Ga$_2$Al$_2$GeO$_8$(001) surface (space group C2/m), 7.6 Å film by DFT (PBEsol) → valence band maximum below the vacuum level 6.75 eV
hafnium oxide(001) surface (space group Pbca), 10.1 Å film by PBE0@PBE → valence band maximum below the vacuum level 8.82 eV
rock-salt cadmium selenide(110) surface, 8.0 Å film by RPBE → valence band maximum below the vacuum level 4.87 eV [measured: CdSe (phase not stated): ionisation energy 6.62 eV (single crystal, (110) face, 1x1 surface)]
SnPtSe$_4$ (space group P2/m), sheet, 2 layers by optB88-vdW → valence band maximum below the vacuum level 5.71 eV
zirconium germanate, (001) film, about 10 Å thick, with S for the outermost O by DFT (PBEsol) → valence band maximum below the vacuum level 6.02 eV
Al$_2$PAs(010) surface (space group Cm), 6.0 Å film by DFT (r2SCAN) → valence band maximum below the vacuum level 5.68 eV
Li5AlO4 (space group Pmmn), (010) surface, 9.6 Å film by WC → valence band maximum below the vacuum level 4.78 eV
zinc silicon nitride(11$\bar{2}$0) surface (space group R$\bar{3}$m), 8.5 Å film by RPBE → valence band maximum below the vacuum level 4.90 eV
rhombohedral bismuth triiodide, sheet, 4 layers by HSE06+D3(BJ) → valence band maximum below the vacuum level 6.90 eV [measured: BiI3 (R-3): ionisation energy 6 eV (film, ultraviolet photoelectron spectroscopy)]
zirconia, (001) film, about 8 Å thick by PBE+SOC → valence band maximum below the vacuum level 6.85 eV
Sc$_3$In$_2$N$_5$(100) surface (space group C2/m), 18.6 Å film by rev-vdW-DF2 → valence band maximum below the vacuum level 4.08 eV
ScAlN$_2$(11$\bar{2}$0) surface (space group P3m1), 6.7 Å film by DFT (PBE) → valence band maximum below the vacuum level 4.37 eV
Bi$_2$SeTe$_2$ (space group R3m), sheet, 1 layer by PBE+D3(BJ) (remark: doubtful) → valence band maximum below the vacuum level 5.82 eV
SnSiO$_4$(010) surface (space group P2$_1$/c), 4.6 Å film by DFT (PBEsol) → valence band maximum below the vacuum level 8.11 eV
epsilon-indium monoselenide, sheet, 1 layer by PBE+D3 → valence band maximum below the vacuum level 5.96 eV
strontium zinc oxide(001) surface (space group Pnma), 16.9 Å film by HSE06@PBE → valence band maximum below the vacuum level 6.71 eV
Ga$_5$As$_4$Sb(100) surface (space group Imm2), 8.2 Å film by DFT (PBEsol) → valence band maximum below the vacuum level 4.89 eV
3R-gallium selenide, sheet, 3 layers by r2SCAN+D3(BJ) → valence band maximum below the vacuum level 5.56 eV [measured: GaSe (P-6m2): ionisation energy 5.4 eV (ultraviolet photoemission in ultrahigh vacuum)]
Janus SnSSe (space group P3m1), sheet, 3 layers by PBE+D3(BJ) (remark: doubtful) → valence band maximum below the vacuum level 5.67 eV
Ba$_3$GaN$_3$(0001) surface (space group P6$_3$/m), 5.7 Å film by PBE0@PBE → valence band maximum below the vacuum level 3.75 eV
zinc telluride, (10-10) film, about 11 Å thick, with S for the outermost Te by HSE06@PBE → valence band maximum below the vacuum level 6.00 eV
rutile TiO2 (space group P42/mnm), (110) surface, 16.2 Å film by DFT (r2SCAN) → valence band maximum below the vacuum level 7.60 eV [measured: ionisation energy 8 eV ((110) face)]
AlN, sheet by PBE+D3 → valence band maximum below the vacuum level 5.32 eV
WMoSe$_2$Te$_2$ (space group Pm), sheet, 2 layers by DFT (PBEsol) (remark: doubtful) → valence band maximum below the vacuum level 4.96 eV
lithium bismuthate(11$\bar{2}$0) surface (space group R$\bar{3}$c), 10.9 Å film by HSE06@PBE → valence band maximum below the vacuum level 8.70 eV
low cristobalite (silica), (100) facet, 7.4 Å film by HSE06@PBE → valence band maximum below the vacuum level 9.21 eV [measured: SiO2 (amorphous): ionisation energy 9.4 eV]
CaMg$_2$Bi$_2$(11$\bar{2}$0) surface (space group P$\bar{3}$m1), 9.6 Å film by DFT (PBE) → valence band maximum below the vacuum level 4.12 eV
AlCu2InO4 (space group P-3m1), (11-20) surface, 7.8 Å film by DFT (PBE) → valence band maximum below the vacuum level 4.55 eV
platinum disulfide (space group P$\bar{3}$m1), sheet, 1 layer by DFT (LDA) → valence band maximum below the vacuum level 6.55 eV
AgCrSeTe(11$\bar{2}$0) surface (space group R3m), 6.5 Å film by DFT (PBEsol) → valence band maximum below the vacuum level 5.07 eV
SiCO$_4$(110) surface (space group C222$_1$), 4.4 Å film by DFT (PBE) → valence band maximum below the vacuum level 8.50 eV
theta-alumina(100) surface, 17.4 Å film by rev-vdW-DF2 → valence band maximum below the vacuum level 7.01 eV